DFT results

Crystal  Space group  System  Method  Result  experiment
Sb$_{2}$STe$_{2}$  R3m  Br substituting for Te ($\mathrm{Br_{Te}}$) (6-fold site), 1 in 14  PBE+D3(BJ)  lattice parameter a 4.158 Å; unit cell dimension c 28.86 Å; ⟨d⟩ from the doped site to its 6 NNs 3.209 Å; change in cell volume per atom 0.239 %  -
Cr$_{2}$CuS$_{4}$  I4$_{1}$/amd  -  DFT-PBEsol  lattice parameter a 6.847 Å; unit cell dimension c 9.676 Å  -
SnSi$_{3}$  P$\bar{4}$m2  -  DFT (LDA)  lattice parameter a 3.999 Å; unit cell dimension c 5.693 Å  -
CoSc$_{3}$C$_{4}$  Immm  -  DFT-PBEsol  lattice parameter a 3.402 Å; b lattice parameter 4.285 Å; unit cell dimension c 11.82 Å; theoretical density 4.661 g/cc; ⟨d$_{NN}$⟩ 1.860 Å; minimum atomic pair distance r$_{min}$ 1.452 Å  a = 3.393, b = 4.369, c = 11.985 Å (X-ray diffraction at room temperature, on the paper's own axes)
NbTiC  P3m1  -  DFT-PBE  lattice parameter a 3.085 Å; unit cell dimension c 4.939 Å  -
HfO2  -  sheet  DFT-PBE  lattice parameter a 3.254 Å; thickness between the outermost atoms 1.944 Å  -
perovskite ScLaO$_{3}$  -  Sr substituting for La ($\mathrm{Sr_{La}}$), 1 in 8  DFT-PBEsol  lattice parameter a 5.764 Å; b lattice parameter 8.049 Å; unit cell dimension c 5.641 Å; ⟨d⟩ from the doped site to its 8 NNs 2.678 Å; change in cell volume per atom 0.149 %  -
InSc$_{2}$AlN$_{4}$  I4/mmm  O substituting for N ($\mathrm{O_{N}}$) (next to 1 Al, 1 In and 4 Sc), 1 in 16  DFT-PBEsol  lattice parameter a 4.421 Å; unit cell dimension c 8.897 Å; ⟨d⟩ from the doped site to its 6 NNs 2.273 Å; change in cell volume per atom 0.008 %  -
thortveitite-type In2Ge2O7  C2/m  -  DFT-PBE  lattice parameter a 6.765 Å; b lattice parameter 8.972 Å; unit cell dimension c 5.009 Å; theoretical density 5.448 g/cc; ⟨d$_{NN}$⟩ 1.838 Å; lattice angle β of the conventional cell 102.5 deg  a = 6.647, b = 8.773, c = 4.918 Å (300 K, X-ray diffraction, on the paper's own axes)
GeSe2  Fdd2  -  DFT (LDA)  lattice parameter a 12.25 Å; b lattice parameter 23.23 Å; unit cell dimension c 6.880 Å; theoretical density 4.694 g/cc; ⟨d$_{NN}$⟩ 2.357 Å; average distance from Ge to its 4 nearest neighbors 2.363 Å  GeSe2 (orthorhombic): density 4.345 g/cm³
GaScO$_{3}$  R3c  -  DFT-PBE  lattice parameter a 5.229 Å; unit cell dimension c 13.96 Å  -
Al$_{2}$GaP$_{3}$  Imm2  Si substituting for Ga ($\mathrm{Si_{Ga}}$), under -2% of biaxial strain in the (100) plane ({110} on the underlying cubic axes), 1 in 5  DFT-PBEsol  lattice parameter a 3.785 Å; b lattice parameter 3.904 Å; unit cell dimension c 16.04 Å; ⟨d⟩ from the doped site to its 4 NNs 2.266 Å; change in cell volume per atom -0.292 %  -
Zn$_{2}$Mg$_{3}$O$_{5}$  C2/m  -  DFT-PBEsol  lattice parameter a 9.941 Å; b lattice parameter 2.998 Å; unit cell dimension c 7.328 Å  -
YAlO3  R3  -  DFT-PBE  lattice parameter a 5.203 Å; unit cell dimension c 15.82 Å  -
AlNiCo  P3m1  -  DFT-PBEsol  lattice parameter a 2.600 Å; unit cell dimension c 5.845 Å; theoretical density 7.018 g/cc; ⟨d$_{NN}$⟩ 2.459 Å; minimum atomic pair distance r$_{min}$ 2.458 Å  -
β1-ZnNi  P4/mmm  Fe substituting for Ni ($\mathrm{Fe_{Ni}}$), 6.25% Fe  DFT-PBEsol  lattice parameter a 2.671 Å; unit cell dimension c 3.235 Å; ⟨d⟩ from the doped site to its 12 NNs 2.554 Å; change in cell volume per atom 0.351 %  -